Simulation summary

| Compound | Space group | Case | expt. | Method | Remark | Result |
|---|---|---|---|---|---|---|
| Co2MnTa(110) | Fm-3m, #225 | thickness t = 4.2 Å | - | hybrid DFT (HSE06) | - | total magnetic moment per atom 1.5 μB/atom |
| Y2GeAs(001) | Cmcm, #63 | thickness t = 7.9 Å | - | DFT (PBEsol) | - | density of states within about 0.2 eV of the Fermi energy 0.595 states/eV per atom |
| nickel oxide | R-3m, #166 | substitutional Ca impurity at the Ni site (CaNi), site fraction 1/14 | undoped NiO (R-3m): band gap 4.0 eV (powder, O K-edge x-ray emission and absorption) | mBEEF | - | calculated largest E_g near the Fermi energy 2.098 eV; calculated gap between the highest occupied and lowest unoccupied levels 2.098 eV |
| Y2ZnGa3 | P3m1 | - | - | DFT (r2SCAN) | - | density of states within about 0.2 eV of the Fermi energy 0.458 states/eV per atom |
| Bi2In2Se5 | P-3m1, #164 | neutral Se-site vacancy (VSe) (next to 6 In), 36-atom supercell, referenced to the pure elements | - | r²SCAN+D3(BJ)-ATM | doubtful | E_f 1.6 eV |
| AlGa3La3 | P-1, #2 | neutral Al-site vacancy (VAl), simulation box of 28 atoms | - | HSEsol | - | density of states within about 0.4 eV of the Fermi energy 0.578 states/eV per atom |
| Ta2Al4C5 | C2/m, #12 | neutral Al-site vacancy (VAl) (4-fold site), 33-atom supercell, referenced to the pure elements | - | MACE-MPA-0 (machine-learned potential) | - | E_f 2.8 eV |
| AlBNP | Pmc2_1, #26 | substitutional Ge impurity at the B site (GeB), site fraction 1/8 | - | DFT (r2SCAN) | - | cell parameter a 3.239 angstrom; unit cell dimension b 5.810 angstrom; c-axis lattice parameter 5.075 angstrom; average distance from the dopant site to its 2 nearest neighbors 1.934 angstrom; ΔV/V (per-atom volumes) 3.150 % |
| Fe3Al | Fm-3m | Au substituting for Al, 1 in 8 | - | DFT (PBEsol) | - | density of states within about 0.4 eV of the Fermi energy 1.002 states/eV per atom; near-E_F spin polarization -28.23 %; net magnetic moment of the simulation cell (spin only) 48.19 μB; largest single-site spin moment (m_max) 2.425 μB |
| CoCaLiH6 | - | (110) film, thickness ≈ 9 Å, Cl substituted for the outermost H | - | DFT (PBEsol) | - | total magnetic moment per atom 0.0 μB/atom |
| Ti2Pt3Zn | C2/m | - | - | DFT (r2SCAN) | - | total magnetic moment per atom 0.1 μB/atom |
| Hf2NbC3 | I4/mmm | neutral Nb-on-Hf antisite, 30-atom cell | - | DFT (LDA) | - | density of states within about 0.4 eV of the Fermi energy 0.268 states/eV per atom |